Computed values

Q: What does r2SCAN0 give for FeCa16Si7O32 (P1, No. 1)?
A: The mean atomic volume is 12.2 Å^3/atom.

Q: What does r2SCAN+rVV10 give for Tb2SbSe (Pmmn, No. 59)?
A: The mean atomic volume is 26.6 Å^3/atom.

Task: estimate the r2SCAN result for MnZrP (Pnma, No. 62).
Answer: mean atomic volume 14.8 Å^3/atom

Q: What does r2SCAN+rVV10 give for AlZnAsS (Pmn2_1, No. 31)?
A: The mean atomic volume is 21.0 Å^3/atom.

Q: What does r2SCAN give for CoAg2O5 (C2/c, No. 15)?
A: The mean atomic volume is 11.4 Å^3/atom.

Q: What does r2SCAN give for Ce3Mn4Pb4 (Immm)?
A: The mean atomic volume is 25.4 Å^3/atom.

Q: What does r2SCAN+rVV10 give for ZnSr2S3 (Pnma, No. 62)?
A: The mean atomic volume is 23.3 Å^3/atom.

Task: estimate the r2SCAN result for Al7Co2Fe2 (C2/m, No. 12).
Answer: mean atomic volume 13.2 Å^3/atom

Task: estimate the r2SCAN result for YTlP2Se6 (P2_1, No. 4).
Answer: mean atomic volume 26.9 Å^3/atom

Task: estimate the HSE06 result for ordered ZnSe0.2S0.8 (I-4m2, No. 119).
Answer: mean atomic volume 20.6 Å^3/atom

Task: estimate the r2SCAN result for Cu3TbTe3 (Pnnm, No. 58).
Answer: mean atomic volume 24.1 Å^3/atom

Q: What does r2SCAN give for θ-Ni2Si (P63/mmc)?
A: The mean atomic volume is 10.7 Å^3/atom.
Experimentally, it has a volume of 10.51 Å³/atom (diffraction).

Task: estimate the r2SCAN result for NbSi (Fm-3m).
Answer: mean atomic volume 17.0 Å^3/atom

Task: estimate the HSEsol result for gittinsite (ZrCaSi2O7).
Answer: mean atomic volume 12.2 Å^3/atom
As measured, it has a volume of 12.38 Å³/atom (diffraction).

Task: estimate the r2SCAN result for NaMoO6As (Pna2_1, No. 33).
Answer: mean atomic volume 12.5 Å^3/atom

Q: What does optB86b-vdW give for BiAsSe3 (Pnma, No. 62)?
A: The mean atomic volume is 26.4 Å^3/atom.

Task: estimate the r2SCAN result for Co2Y2Ge2C (C2/m, No. 12).
Answer: mean atomic volume 16.0 Å^3/atom

Q: What does PBEsol give for Sn3In2Ba3 (Cmcm, No. 63)?
A: The mean atomic volume is 34.1 Å^3/atom.

Task: estimate the r2SCAN+rVV10 result for SnBi2Te4 (R-3m, No. 166).
Answer: mean atomic volume 34.0 Å^3/atom

Task: estimate the r2SCAN+U result for n = 3 Ruddlesden-Popper Mn3Ca4O10.
Answer: mean atomic volume 10.8 Å^3/atom

Q: What does r2SCAN give for ordered Ge0.1875Si0.8125 (P1, No. 1)?
A: The mean atomic volume is 20.6 Å^3/atom.

Q: What does r2SCAN give for TaV3C (Pnma)?
A: The mean atomic volume is 12.1 Å^3/atom.

Q: What does r2SCAN give for SnNi2Tb2 (P4/mbm, No. 127)?
A: The mean atomic volume is 19.8 Å^3/atom.

Task: estimate the r2SCAN result for HgCu2GeTeS3 (Cm, No. 8).
Answer: mean atomic volume 21.9 Å^3/atom

Task: estimate the r2SCAN+rVV10 result for LaLi3As2 (P-3m1, No. 164).
Answer: mean atomic volume 19.1 Å^3/atom

Task: estimate the r2SCAN0 result for ScY7Lu8O24 (P-3m1, No. 164).
Answer: mean atomic volume 14.3 Å^3/atom

Task: estimate the r2SCAN result for MoNb4Ba7O20 (P3m1, No. 156).
Answer: mean atomic volume 15.5 Å^3/atom

Q: What does r2SCAN give for Al32O (P-43m, No. 215) (spin-paired calculation)?
A: The mean atomic volume is 15.7 Å^3/atom.

Task: estimate the r2SCAN result for Rb2ZnAlF7 (Imma).
Answer: mean atomic volume 14.5 Å^3/atom

Q: What does r2SCAN give for Gd4Co3Ga16 (P4/mmm)?
A: The mean atomic volume is 17.3 Å^3/atom.

Q: What does r2SCAN give for Ba3LaIn4 (P4/mmm)?
A: The mean atomic volume is 36.8 Å^3/atom.

Q: What does r2SCAN give for monoclinic MoO2 (P2_1/c, No. 14)?
A: The mean atomic volume is 10.9 Å^3/atom.
Measurements on it find a volume of 10.96 Å³/atom (diffraction).